DFT results

Task: estimate the SOGGA result for CaCdO₂ (space group P4/nmm, No. 129).
Answer: volume per atom 13.2 A^3/atom

Q: What does PBEsol give for Ti₂Ta₂Nb₂C₃ (space group C2/m, No. 12) (-0.75% strain applied along the [100] axis)?
A: The volume per atom is 13.4 A^3/atom.

Task: estimate the PBEsol result for AlAgF6 (space group R-3) (-3% uniaxial strain along [0001]).
Answer: volume per atom 11.9 A^3/atom

Q: What does BLYP give for TiMnRhGe (space group F4̄3m, No. 216)?
A: The volume per atom is 14.1 A^3/atom.

Q: What does r2SCAN give for RuCo₇ (space group Pmmm, No. 47)?
A: The volume per atom is 11.3 A^3/atom.

Q: What does PBEsol give for InCoF₆ (space group R3̄, No. 148)?
A: The volume per atom is 13.2 A^3/atom.

Q: What does r2SCAN give for Ge₂Bi₂Te₅ (space group Cm, No. 8)?
A: The volume per atom is 33.4 A^3/atom.

Task: estimate the HSE06+D3 result for C18H10Cl2N2 (space group P21/c).
Answer: volume per atom 10.5 A^3/atom
In experiments on C18H10Cl2N2 (P21/c), the volume is 10.05 Å³/atom (113 K, diffraction).

Q: What does r2SCAN give for CdMn2O4 (space group Imma)?
A: The volume per atom is 11.8 A^3/atom.

Q: What does PBEsol give for Ca2Hf2S3O3 (space group Fmm2)?
A: The volume per atom is 17.4 A^3/atom.

Task: estimate the r2SCAN+D3(BJ)-ATM result for Ti₃Si₂O (space group C2/m, No. 12).
Answer: volume per atom 13.6 A^3/atom

Task: estimate the r2SCAN+D3(BJ) result for C₁₀H₈N₂S₂ (space group P2₁/c, No. 14) (1 GPa).
Answer: volume per atom 9.9 A^3/atom
When C10H8N2S2 (P21/c) at ambient pressure is measured, the volume is 10.94 Å³/atom (153 K, diffraction).

Task: estimate the rVV10 result for C₁₀H₄P₂S₂ (space group P2₁/c, No. 14).
Answer: volume per atom 11.9 A^3/atom

Q: What does rev-vdW-DF2 give for Ge2Sn2TeSSe2 (space group Cm) (at 0.5 GPa)?
A: The volume per atom is 25.5 A^3/atom.

Q: What does HSE06 give for TcPt₃O₆ (space group Cmmm, No. 65) (-3% biaxial strain parallel to (010))?
A: The volume per atom is 10.8 A^3/atom.

Q: What does PET-OMAD-S (machine-learned potential) give for Cu2SrSnSe4 (space group I-42m) (at 2 GPa)?
A: The volume per atom is 22.9 A^3/atom.

Q: What does r2SCAN+D3(BJ) give for RbVOI4 (space group C2/m)?
A: The volume per atom is 32.7 A^3/atom.

Task: estimate the r2SCAN result for CoCuAl₂ (space group P4/mmm, No. 123).
Answer: volume per atom 12.1 A^3/atom

Task: estimate the SevenNet-l3i5 (machine-learned potential) result for MoRu₂Ni (space group P4/mmm, No. 123) (-0.8% strain applied along the [100] axis).
Answer: volume per atom 13.6 A^3/atom

Q: What does MACE-MPA-0 (machine-learned potential) give for RuCo₆ (space group C2/m, No. 12) (+0.5% biaxial strain parallel to (100))?
A: The volume per atom is 11.5 A^3/atom.

Q: What does LDA give for K₂SnH₅F (space group I4mm, No. 107)?
A: The volume per atom is 13.7 A^3/atom.

Q: What does PBEsol give for Ge₆S₃Se₂Te (space group Cm, No. 8) (+1.2% biaxial strain parallel to (001))?
A: The volume per atom is 21.8 A^3/atom.

Task: estimate the LDA result for HfNbSnS₆ (space group R3, No. 146).
Answer: volume per atom 20.6 A^3/atom

Task: estimate the optB88-vdW result for BaCu2O2 (space group I41/amd) (+1% biaxial strain in the (001) plane).
Answer: volume per atom 17.0 A^3/atom
Measurements on unstrained BaCu2O2 (I41/amd) find a volume of 16.48 Å³/atom (diffraction).